InGa3AlSb5 (R3m), -2% biaxial strain in the (0001) plane | HISS | theoretical electronic band gap: 0.99 eV
ScInN2 (Pmmn) | HLE17 | effective mass of electrons: 0.28 m_0
CsFeF6 (R-3m), on the lattice of CsOsF6 | LDA+U | magnetic moment: 0.38 μ_B/atom
orthorhombic Al2 Ga1 In1 P1 Sb3 (Amm2, #38) | vdW-DF2 | frequency of the lowest Γ-point optical mode (negative values denote imaginary frequencies): 35.22 1/cm
orthorhombic Cr2 Mo3 Ti1 V6 (Immm, #71) | r2SCAN | density: 7.524 g/cc | ⟨dNN⟩: 2.573 Å | unit-cell parameter a: 4.259 Å | lattice parameter b: 6.040 Å | lattice constant c: 12.79 Å | mean bond length at the Cr site for 8-fold coordination: 2.583 Å
tetragonal Mg2 O5 Zn3 (I4/mmm, #139), +3% (001) biaxial strain | PET-OMAD-S+D3(BJ) (machine-learned potential) | mean atomic volume: 9.7 Å³/atom
trigonal barium hydride nitride (P3̄m1, #164) | PBEsol | formation energy from the elements: -0.62 eV per atom
orthorhombic Cd3 S1 Se1 Te1 (Imm2, #44) | revTPSS | formation energy from the elements: -0.47 eV per atom
hexagonal Hf1 Pt6 Si4 (P6̄m2, #187) | mBEEF | mean atomic volume: 14.7 Å³/atom
hexagonal Lu1 Na1 O2 (P6₃/mmc, #194) | r²SCAN+D3(BJ)-ATM | formation energy from the elements: -3.08 eV per atom
vacancy-ordered double perovskite Rb2SnCl6 (Fm-3m), +1% uniaxial strain along [001] | TASK | theoretical electronic band gap: 3.80 eV; vs experiment: unstrained Rb2SnCl6 (Fm-3m): optical gap 4.42 eV (powder, diffuse reflectance)
monoclinic Cd1 Cu2 Pb1 S2 Se2 (C2, #5), +1.2% shear deformation between [010] and [100] | r2SCAN (remark: without LO-TO splitting) | maximum zone-center phonon frequency (no LO-TO splitting): 280 1/cm
Hf4Ge4SeS3 (I4mm) | HSE06 | energy relative to the composition-weighted average of HfGeSe and HfGeS in their P4/nmm forms: 10.40 meV per atom
rhombohedral indium(II) sulfide (R3m, #160) | rVV10 (remark: without LO-TO splitting) | maximum zone-center phonon frequency (no LO-TO splitting): 277 1/cm; vs experiment: InS (Pnnm): highest zone-centre phonon 317.6 cm⁻¹ (single crystal, 300 K, Raman scattering)
rhombohedral C1 Sb1 Zr2 (R3̄m, #166) | PBEsol (remark: without LO-TO splitting) | maximum zone-center phonon frequency (no LO-TO splitting): 566 1/cm
orthorhombic Mo3 Nb1 Ta1 W1 (Cmm2, #35) | r2SCAN | electron-phonon resistivity at 300 K: 6.2 μΩ·cm